With G0W0@r²SCAN (with r²SCAN's spin-orbit coupling added), we obtain for Ag2ZnGeTeS3 (Cm) a calculated direct bandgap Eg,dir (G0W0 with SOC) of 1.22 eV and a calculated G₀W₀+SOC gap difference Eg(direct) − Eg(fundamental) of 0.00 eV.

With r²SCAN+rVV10, we obtain for the (103) surface of La5Ga2Bi (I4/mcm) a γ_surf of 0.97 J m-2.

With r²SCAN+rVV10, we obtain for melilite-type Ca₂ZnSi₂O₇ an average volume per atom of 12.5 A^3/atom. Measurements on it find a volume of 12.80 Å³/atom (diffraction).

With r²SCAN+rVV10, we obtain for the neutral B vacancy in Ba₃(BO₃)As (No. 194) (B-rich regime) a formation energy of 8.98 eV.

With hybrid DFT (HSE06), we obtain for Ba₂La₂O₅ (No. 64) a calculated smallest direct band-gap energy Eg,dir of 4.67 eV, a calculated fundamental gap including spin–orbit effects of 4.58 eV, a density ρ of 6.75 g/cm³ and a formation energy with respect to competing phases of 54 meV/atom.

With hybrid DFT (HSE06), we obtain for ordered Ba₀.₂₅Sr₀.₇₅Ga₂Se₄O₁₂ (No. 1) a total magnetic moment per atom of 0.00 μ_B/atom.

Calculations on ordered Mg₀.₅Zn₀.₅S (No. 115) with r²SCAN+rVV10 yield an average volume per atom of 20.9 A^3/atom.

With r²SCAN+U, we obtain for the (10-11) surface of Cs3Fe2F9 (P63/mmc) a γ_surf of 0.21 J m-2.

With DFT (r2SCAN), we obtain for interstitial Ni in Fe₇Ni₃ (No. 12) an effective volume of one added nickel atom of 17.5 Å^3 and a ΔM_tot of the cell on adding one Ni atom of 0.52 μB.

Calculations on ZrVN (No. 129) with DFT (r2SCAN) yield an average volume per atom of 12.7 A^3/atom.

Calculations on ilmenite-type MgGeO₃ (No. 148) with a search for surface states (r²SCAN) yield a calculated portion of the bandgap spanned by surface states of 0.20 eV, a calculated intrusion of filled surface bands into the bulk gap of 0.08 eV and a calculated extent of unoccupied surface states into the band gap of 0.12 eV.

With hybrid DFT (HSE06), we obtain for spinel Mg₂GeO₄ an average volume per atom of 10.0 A^3/atom. In experiments on Mg2GeO4 (Fd-3m), the volume is 10.01 Å³/atom (diffraction).